Q: What does PBE+D3(BJ) give for a neutral Al-site vacancy (V_Al) (next to 2 Cl and 4 Se) in Al2Se2ClBr (No. 25) (-1.2% biaxial epitaxial strain on (001) (ordered-phase indexing), 24-atom simulation cell, elemental phases as reference)?
A: The formation energy is 3.52 eV.

Task: estimate the GGA-PBE result for the (110) surface of FeCu3 (P4/mmm) (5.4 Å film).
Answer: magnetic moment 0.74 μB/atom

Q: What does PET-MAD-S 1.6 (machine-learned potential) give for Nb incorporated on the Ta sublattice (Nb_Ta) (site 1 of 3) in TiTa3C3 (No. 160) (1 of 12 replaced)?
A: The substitution energy is 0.03 eV.

Q: What does GGA-PBE give for a neutral native Ga interstitial (Ga_i) in Ga3PSb2 (No. 156) (24-atom simulation cell)?
A: The density of states within about 0.4 eV of the Fermi level is 0.132 states/eV per atom.

Q: What does HSE give for the (110) surface of zinc-blende CdTe (F-43m) (9.4 Å film)?
A: The electron affinity is 3.67 eV.
Measurements on CdTe (F-43m) find an electron affinity of 4.28 eV.

Task: estimate the GGA-PBE result for the (010) surface of MgV2O6 (No. 12) (6.9 Å slab).
Answer: surface energy 0.35 J/m2

Task: estimate the PET-OMat-S (machine-learned potential) result for the (110) surface of CaB6 (No. 221) (8.8 Å slab).
Answer: surface energy 2.78 J/m2

Task: estimate the WC result for the (11-20) surface of ferroelectric LiTaO3 (No. 161) (10.4 Å slab) (remark: doubtful: it includes the strain energy of another functional's geometry).
Answer: surface energy 1.34 J/m2